Computed values

With AM05, we obtain for brucite (MgO₂H₂) a volume of 8.1 Å³ per atom. When it is measured, the volume is 8.15 Å³/atom (diffraction).

Calculations on tetragonal AuCsCl₃ perovskite (I4/mmm, #139) with HSE06+D3 yield a volume of 29.6 Å³ per atom. Measurements on it find a volume of 30.49 Å³/atom (diffraction).

Calculations on Na₂O₂ (P-62m, #189) with revPBE yield a lattice constant a of 6.382 Å and a lattice constant c of 4.598 Å. Measurements on Na2O2 (P-62m) find a = 6.208, c = 4.46 Å (diffraction).

Calculations on GdAg2 (I4/mmm) with HSEsol yield a spin moment of Gd of 7.12 μB.